Bi3Se4 (R-3m): theory against experiment

Lattice constant a
- calculated, r2SCAN+D3(BJ): 4.321 Å
- calculated, r2SCAN+rVV10: 4.325 Å
- calculated, PBE+D3(BJ): 4.324 Å
- expt.: 4.22 Å (diffraction)
- expt.: 4.23 Å (powder XRD)
- expt.: 4.29 Å